Computed values

## ThPtSn (F-43m), element: Pt
r2SCAN+rVV10, harmonic results
r2SCAN-calculated lowest optical vibrational frequency at Γ (minus sign for imaginary modes): 112 1/cm
largest vibrational wavenumber at the Brillouin-zone centre (r2SCAN, LO shift omitted): 145 1/cm
ω$_{min}$ at cell-doubling q-points (r2SCAN, negative if imaginary): 61 1/cm
softest unstable phonon frequency calculated with the r2SCAN functional (negative, or 0 if there is none): 0 1/cm
highest phonon frequency calculated with r2SCAN: 163 1/cm
mean phonon wavenumber at the r²SCAN level: 107 1/cm

## pyrochlore Y2Ge2O7 (Fd-3m)
r2SCAN, harmonic results
r2SCAN-calculated lowest optical vibrational frequency at Γ (minus sign for imaginary modes): 84 1/cm
largest vibrational wavenumber at the Brillouin-zone centre (r2SCAN, LO shift omitted): 753 1/cm
ω$_{min}$ at cell-doubling q-points (r2SCAN, negative if imaginary): 86 1/cm
softest unstable phonon frequency calculated with the r2SCAN functional (negative, or 0 if there is none): 0 1/cm
highest phonon frequency calculated with r2SCAN: 777 1/cm
mean phonon wavenumber at the r²SCAN level: 388 1/cm

## rhombohedral Ti$_{5}$Si$_{2}$N$_{3}$ (No. 166), element: Si
r2SCAN, harmonic results
r2SCAN-calculated lowest optical vibrational frequency at Γ (minus sign for imaginary modes): 108 1/cm
largest vibrational wavenumber at the Brillouin-zone centre (r2SCAN, LO shift omitted): 593 1/cm
ω$_{min}$ at cell-doubling q-points (r2SCAN, negative if imaginary): 60 1/cm
softest unstable phonon frequency calculated with the r2SCAN functional (negative, or 0 if there is none): 0 1/cm
highest phonon frequency calculated with r2SCAN: 606 1/cm
mean phonon wavenumber at the r²SCAN level: 355 1/cm

## beta1-NdMg$_{3}$
r2SCAN+rVV10, harmonic results
r2SCAN-calculated lowest optical vibrational frequency at Γ (minus sign for imaginary modes): 174 1/cm
largest vibrational wavenumber at the Brillouin-zone centre (r2SCAN, LO shift omitted): 242 1/cm
ω$_{min}$ at cell-doubling q-points (r2SCAN, negative if imaginary): 57 1/cm
softest unstable phonon frequency calculated with the r2SCAN functional (negative, or 0 if there is none): 0 1/cm
highest phonon frequency calculated with r2SCAN: 242 1/cm
mean phonon wavenumber at the r²SCAN level: 167 1/cm

## La12Ni6Pb (Im-3)
r2SCAN, harmonic results
r2SCAN-calculated lowest optical vibrational frequency at Γ (minus sign for imaginary modes): 23 1/cm
largest vibrational wavenumber at the Brillouin-zone centre (r2SCAN, LO shift omitted): 158 1/cm
ω$_{min}$ at cell-doubling q-points (r2SCAN, negative if imaginary): 21 1/cm
softest unstable phonon frequency calculated with the r2SCAN functional (negative, or 0 if there is none): 0 1/cm
highest phonon frequency calculated with r2SCAN: 158 1/cm
mean phonon wavenumber at the r²SCAN level: 78 1/cm

## orthorhombic NbV$_{2}$C (No. 63)
r2SCAN, harmonic results
r2SCAN-calculated lowest optical vibrational frequency at Γ (minus sign for imaginary modes): 175 1/cm
largest vibrational wavenumber at the Brillouin-zone centre (r2SCAN, LO shift omitted): 566 1/cm
ω$_{min}$ at cell-doubling q-points (r2SCAN, negative if imaginary): 112 1/cm
softest unstable phonon frequency calculated with the r2SCAN functional (negative, or 0 if there is none): 0 1/cm
highest phonon frequency calculated with r2SCAN: 577 1/cm
mean phonon wavenumber at the r²SCAN level: 320 1/cm

## orthorhombic Hg$_{2}$BeTe$_{3}$ (No. 36)
r2SCAN+rVV10, harmonic results
r2SCAN-calculated lowest optical vibrational frequency at Γ (minus sign for imaginary modes): 21 1/cm
largest vibrational wavenumber at the Brillouin-zone centre (r2SCAN, LO shift omitted): 444 1/cm
ω$_{min}$ at cell-doubling q-points (r2SCAN, negative if imaginary): 18 1/cm
softest unstable phonon frequency calculated with the r2SCAN functional (negative, or 0 if there is none): 0 1/cm
highest phonon frequency calculated with r2SCAN: 454 1/cm
mean phonon wavenumber at the r²SCAN level: 146 1/cm

## monoclinic AgZn$_{2}$F$_{5}$ (No. 12), element: F
r2SCAN, harmonic results
r2SCAN-calculated lowest optical vibrational frequency at Γ (minus sign for imaginary modes): -17 1/cm
largest vibrational wavenumber at the Brillouin-zone centre (r2SCAN, LO shift omitted): 534 1/cm
ω$_{min}$ at cell-doubling q-points (r2SCAN, negative if imaginary): -37 1/cm
softest unstable phonon frequency calculated with the r2SCAN functional (negative, or 0 if there is none): -37 1/cm
highest phonon frequency calculated with r2SCAN: 548 1/cm

## Ti2MnB2 (P4/mbm)
r2SCAN, harmonic results
r2SCAN-calculated lowest optical vibrational frequency at Γ (minus sign for imaginary modes): 177 1/cm
largest vibrational wavenumber at the Brillouin-zone centre (r2SCAN, LO shift omitted): 762 1/cm
ω$_{min}$ at cell-doubling q-points (r2SCAN, negative if imaginary): 155 1/cm
softest unstable phonon frequency calculated with the r2SCAN functional (negative, or 0 if there is none): 0 1/cm
highest phonon frequency calculated with r2SCAN: 762 1/cm
mean phonon wavenumber at the r²SCAN level: 404 1/cm

## CNAS (Ca$_{3}$Al$_{3}$NbSi$_{2}$O$_{14}$)
r2SCAN, harmonic results
r2SCAN-calculated lowest optical vibrational frequency at Γ (minus sign for imaginary modes): 72 1/cm
ω$_{min}$ at cell-doubling q-points (r2SCAN, negative if imaginary): 63 1/cm
softest unstable phonon frequency calculated with the r2SCAN functional (negative, or 0 if there is none): 0 1/cm
highest phonon frequency calculated with r2SCAN: 1053 1/cm
mean phonon wavenumber at the r²SCAN level: 443 1/cm
upper edge divided by lower edge of the lowest-frequency gap in the r2SCAN phonon spectrum (set to 1 without a gap): 1.05

## orthorhombic Cd$_{4}$Ge$_{2}$O$_{7}$(O$_{3}$) (No. 44)
r2SCAN, harmonic results
r2SCAN-calculated lowest optical vibrational frequency at Γ (minus sign for imaginary modes): 57 1/cm
largest vibrational wavenumber at the Brillouin-zone centre (r2SCAN, LO shift omitted): 903 1/cm
ω$_{min}$ at cell-doubling q-points (r2SCAN, negative if imaginary): 20 1/cm
softest unstable phonon frequency calculated with the r2SCAN functional (negative, or 0 if there is none): 0 1/cm
highest phonon frequency calculated with r2SCAN: 903 1/cm
mean phonon wavenumber at the r²SCAN level: 338 1/cm

## Sn5W8O22 (P63/m), element: Sn
r2SCAN, harmonic results
r2SCAN-calculated lowest optical vibrational frequency at Γ (minus sign for imaginary modes): 27 1/cm
largest vibrational wavenumber at the Brillouin-zone centre (r2SCAN, LO shift omitted): 901 1/cm
ω$_{min}$ at cell-doubling q-points (r2SCAN, negative if imaginary): 17 1/cm
softest unstable phonon frequency calculated with the r2SCAN functional (negative, or 0 if there is none): 0 1/cm
highest phonon frequency calculated with r2SCAN: 901 1/cm
mean phonon wavenumber at the r²SCAN level: 352 1/cm

## orthorhombic Na$_{2}$PtSe$_{2}$ (No. 36)
r2SCAN+rVV10, harmonic results
r2SCAN-calculated lowest optical vibrational frequency at Γ (minus sign for imaginary modes): 24 1/cm
largest vibrational wavenumber at the Brillouin-zone centre (r2SCAN, LO shift omitted): 234 1/cm
ω$_{min}$ at cell-doubling q-points (r2SCAN, negative if imaginary): 17 1/cm
softest unstable phonon frequency calculated with the r2SCAN functional (negative, or 0 if there is none): 0 1/cm
highest phonon frequency calculated with r2SCAN: 241 1/cm
mean phonon wavenumber at the r²SCAN level: 143 1/cm

## orthorhombic TlCuZrTe$_{3}$ (No. 63)
r2SCAN, harmonic results
r2SCAN-calculated lowest optical vibrational frequency at Γ (minus sign for imaginary modes): 15 1/cm
largest vibrational wavenumber at the Brillouin-zone centre (r2SCAN, LO shift omitted): 195 1/cm
ω$_{min}$ at cell-doubling q-points (r2SCAN, negative if imaginary): -20 1/cm
softest unstable phonon frequency calculated with the r2SCAN functional (negative, or 0 if there is none): -20 1/cm
highest phonon frequency calculated with r2SCAN: 206 1/cm

## orthorhombic SnWO$_{4}$
r2SCAN, harmonic results
r2SCAN-calculated lowest optical vibrational frequency at Γ (minus sign for imaginary modes): -10 1/cm
largest vibrational wavenumber at the Brillouin-zone centre (r2SCAN, LO shift omitted): 974 1/cm
ω$_{min}$ at cell-doubling q-points (r2SCAN, negative if imaginary): 25 1/cm
softest unstable phonon frequency calculated with the r2SCAN functional (negative, or 0 if there is none): -10 1/cm
highest phonon frequency calculated with r2SCAN: 974 1/cm
measured: highest zone-centre phonon = 778 cm⁻¹ (powder, micro-Raman spectroscopy)

## orthorhombic LaRh$_{3}$Sb$_{2}$ (No. 62), element: Sb
r2SCAN, harmonic results
r2SCAN-calculated lowest optical vibrational frequency at Γ (minus sign for imaginary modes): 28 1/cm
largest vibrational wavenumber at the Brillouin-zone centre (r2SCAN, LO shift omitted): 236 1/cm
ω$_{min}$ at cell-doubling q-points (r2SCAN, negative if imaginary): 16 1/cm
softest unstable phonon frequency calculated with the r2SCAN functional (negative, or 0 if there is none): 0 1/cm
highest phonon frequency calculated with r2SCAN: 236 1/cm
mean phonon wavenumber at the r²SCAN level: 125 1/cm

## monoclinic Mg$_{2}$GaSbN$_{4}$ (No. 7)
r2SCAN, harmonic results
r2SCAN-calculated lowest optical vibrational frequency at Γ (minus sign for imaginary modes): 129 1/cm
largest vibrational wavenumber at the Brillouin-zone centre (r2SCAN, LO shift omitted): 726 1/cm
ω$_{min}$ at cell-doubling q-points (r2SCAN, negative if imaginary): 95 1/cm
softest unstable phonon frequency calculated with the r2SCAN functional (negative, or 0 if there is none): 0 1/cm
highest phonon frequency calculated with r2SCAN: 764 1/cm
mean phonon wavenumber at the r²SCAN level: 410 1/cm

## AsTeSe2 (P1)
r2SCAN+rVV10, harmonic results
remark: relaxed again to an a axis 9% shorter than its try's
r2SCAN-calculated lowest optical vibrational frequency at Γ (minus sign for imaginary modes): 32 1/cm
largest vibrational wavenumber at the Brillouin-zone centre (r2SCAN, LO shift omitted): 270 1/cm
ω$_{min}$ at cell-doubling q-points (r2SCAN, negative if imaginary): -13 1/cm
softest unstable phonon frequency calculated with the r2SCAN functional (negative, or 0 if there is none): -13 1/cm
highest phonon frequency calculated with r2SCAN: 273 1/cm

## orthorhombic Si$_{2}$Te (No. 63)
r2SCAN+D4, harmonic results
r2SCAN-calculated lowest optical vibrational frequency at Γ (minus sign for imaginary modes): 35 1/cm
largest vibrational wavenumber at the Brillouin-zone centre (r2SCAN, LO shift omitted): 496 1/cm
ω$_{min}$ at cell-doubling q-points (r2SCAN, negative if imaginary): 12 1/cm
softest unstable phonon frequency calculated with the r2SCAN functional (negative, or 0 if there is none): 0 1/cm
highest phonon frequency calculated with r2SCAN: 496 1/cm
mean phonon wavenumber at the r²SCAN level: 249 1/cm

## stannite Cu2HgSnSe4 (I-42m)
r2SCAN, harmonic results
r2SCAN-calculated lowest optical vibrational frequency at Γ (minus sign for imaginary modes): 36 1/cm
largest vibrational wavenumber at the Brillouin-zone centre (r2SCAN, LO shift omitted): 229 1/cm
ω$_{min}$ at cell-doubling q-points (r2SCAN, negative if imaginary): 28 1/cm
softest unstable phonon frequency calculated with the r2SCAN functional (negative, or 0 if there is none): 0 1/cm
highest phonon frequency calculated with r2SCAN: 234 1/cm
mean phonon wavenumber at the r²SCAN level: 127 1/cm

## hexagonal Ca$_{2}$PdGe$_{3}$ (No. 191)
r2SCAN, harmonic results
r2SCAN-calculated lowest optical vibrational frequency at Γ (minus sign for imaginary modes): 85 1/cm
largest vibrational wavenumber at the Brillouin-zone centre (r2SCAN, LO shift omitted): 253 1/cm
ω$_{min}$ at cell-doubling q-points (r2SCAN, negative if imaginary): 52 1/cm
softest unstable phonon frequency calculated with the r2SCAN functional (negative, or 0 if there is none): 0 1/cm
highest phonon frequency calculated with r2SCAN: 267 1/cm
mean phonon wavenumber at the r²SCAN level: 149 1/cm

## monoclinic Li2SnO3 (C2/c), element: Li
r2SCAN, harmonic results
r2SCAN-calculated lowest optical vibrational frequency at Γ (minus sign for imaginary modes): 63 1/cm
largest vibrational wavenumber at the Brillouin-zone centre (r2SCAN, LO shift omitted): 645 1/cm
ω$_{min}$ at cell-doubling q-points (r2SCAN, negative if imaginary): 44 1/cm
softest unstable phonon frequency calculated with the r2SCAN functional (negative, or 0 if there is none): 0 1/cm
highest phonon frequency calculated with r2SCAN: 682 1/cm
mean phonon wavenumber at the r²SCAN level: 349 1/cm

## orthorhombic Ti$_{4}$AgIn (No. 65)
r2SCAN, harmonic results
r2SCAN-calculated lowest optical vibrational frequency at Γ (minus sign for imaginary modes): 103 1/cm
largest vibrational wavenumber at the Brillouin-zone centre (r2SCAN, LO shift omitted): 306 1/cm
ω$_{min}$ at cell-doubling q-points (r2SCAN, negative if imaginary): 66 1/cm
softest unstable phonon frequency calculated with the r2SCAN functional (negative, or 0 if there is none): 0 1/cm
highest phonon frequency calculated with r2SCAN: 306 1/cm
mean phonon wavenumber at the r²SCAN level: 181 1/cm

## monoclinic Ta$_{2}$Te$_{2}$S (No. 11)
r2SCAN, harmonic results
r2SCAN-calculated lowest optical vibrational frequency at Γ (minus sign for imaginary modes): 68 1/cm
largest vibrational wavenumber at the Brillouin-zone centre (r2SCAN, LO shift omitted): 371 1/cm
ω$_{min}$ at cell-doubling q-points (r2SCAN, negative if imaginary): 27 1/cm
softest unstable phonon frequency calculated with the r2SCAN functional (negative, or 0 if there is none): 0 1/cm
highest phonon frequency calculated with r2SCAN: 371 1/cm
mean phonon wavenumber at the r²SCAN level: 161 1/cm

## Mg2Cd3Se5 (I-4m2)
r2SCAN, harmonic results
r2SCAN-calculated lowest optical vibrational frequency at Γ (minus sign for imaginary modes): 37 1/cm
largest vibrational wavenumber at the Brillouin-zone centre (r2SCAN, LO shift omitted): 316 1/cm
ω$_{min}$ at cell-doubling q-points (r2SCAN, negative if imaginary): 23 1/cm
softest unstable phonon frequency calculated with the r2SCAN functional (negative, or 0 if there is none): 0 1/cm
highest phonon frequency calculated with r2SCAN: 316 1/cm
mean phonon wavenumber at the r²SCAN level: 149 1/cm

## tetragonal CuHg$_{2}$AlTe$_{4}$ (No. 82), element: Hg
r2SCAN+rVV10, harmonic results
r2SCAN-calculated lowest optical vibrational frequency at Γ (minus sign for imaginary modes): 26 1/cm
largest vibrational wavenumber at the Brillouin-zone centre (r2SCAN, LO shift omitted): 314 1/cm
ω$_{min}$ at cell-doubling q-points (r2SCAN, negative if imaginary): 22 1/cm
softest unstable phonon frequency calculated with the r2SCAN functional (negative, or 0 if there is none): 0 1/cm
highest phonon frequency calculated with r2SCAN: 322 1/cm
mean phonon wavenumber at the r²SCAN level: 122 1/cm

## monoclinic LuOF, element: F
r2SCAN+rVV10, harmonic results
r2SCAN-calculated lowest optical vibrational frequency at Γ (minus sign for imaginary modes): 66 1/cm
largest vibrational wavenumber at the Brillouin-zone centre (r2SCAN, LO shift omitted): 644 1/cm
ω$_{min}$ at cell-doubling q-points (r2SCAN, negative if imaginary): 48 1/cm
softest unstable phonon frequency calculated with the r2SCAN functional (negative, or 0 if there is none): 0 1/cm
highest phonon frequency calculated with r2SCAN: 659 1/cm
mean phonon wavenumber at the r²SCAN level: 296 1/cm

## trigonal BiCuTe$_{2}$ (No. 156)
r2SCAN+rVV10, harmonic results
r2SCAN-calculated lowest optical vibrational frequency at Γ (minus sign for imaginary modes): 41 1/cm
largest vibrational wavenumber at the Brillouin-zone centre (r2SCAN, LO shift omitted): 162 1/cm
ω$_{min}$ at cell-doubling q-points (r2SCAN, negative if imaginary): 14 1/cm
softest unstable phonon frequency calculated with the r2SCAN functional (negative, or 0 if there is none): 0 1/cm
highest phonon frequency calculated with r2SCAN: 164 1/cm
mean phonon wavenumber at the r²SCAN level: 96 1/cm

## orthorhombic La$_{2}$Ni$_{2}$Si (No. 71)
r2SCAN+rVV10, harmonic results
r2SCAN-calculated lowest optical vibrational frequency at Γ (minus sign for imaginary modes): 78 1/cm
largest vibrational wavenumber at the Brillouin-zone centre (r2SCAN, LO shift omitted): 299 1/cm
ω$_{min}$ at cell-doubling q-points (r2SCAN, negative if imaginary): 38 1/cm
softest unstable phonon frequency calculated with the r2SCAN functional (negative, or 0 if there is none): 0 1/cm
highest phonon frequency calculated with r2SCAN: 299 1/cm
mean phonon wavenumber at the r²SCAN level: 133 1/cm

## NaCuGe (I4/mmm)
r2SCAN, harmonic results
r2SCAN-calculated lowest optical vibrational frequency at Γ (minus sign for imaginary modes): 59 1/cm
largest vibrational wavenumber at the Brillouin-zone centre (r2SCAN, LO shift omitted): 249 1/cm
ω$_{min}$ at cell-doubling q-points (r2SCAN, negative if imaginary): 32 1/cm
softest unstable phonon frequency calculated with the r2SCAN functional (negative, or 0 if there is none): 0 1/cm
highest phonon frequency calculated with r2SCAN: 275 1/cm
mean phonon wavenumber at the r²SCAN level: 144 1/cm

## orthorhombic CuSbSe (No. 31)
r2SCAN, harmonic results
r2SCAN-calculated lowest optical vibrational frequency at Γ (minus sign for imaginary modes): 61 1/cm
largest vibrational wavenumber at the Brillouin-zone centre (r2SCAN, LO shift omitted): 197 1/cm
ω$_{min}$ at cell-doubling q-points (r2SCAN, negative if imaginary): 39 1/cm
softest unstable phonon frequency calculated with the r2SCAN functional (negative, or 0 if there is none): 0 1/cm
highest phonon frequency calculated with r2SCAN: 197 1/cm
mean phonon wavenumber at the r²SCAN level: 122 1/cm

## rhombohedral Cd$_{3}$InAlO$_{6}$ (No. 160)
r2SCAN, harmonic results
r2SCAN-calculated lowest optical vibrational frequency at Γ (minus sign for imaginary modes): 26 1/cm
largest vibrational wavenumber at the Brillouin-zone centre (r2SCAN, LO shift omitted): 717 1/cm
ω$_{min}$ at cell-doubling q-points (r2SCAN, negative if imaginary): 15 1/cm
softest unstable phonon frequency calculated with the r2SCAN functional (negative, or 0 if there is none): 0 1/cm
highest phonon frequency calculated with r2SCAN: 767 1/cm
mean phonon wavenumber at the r²SCAN level: 318 1/cm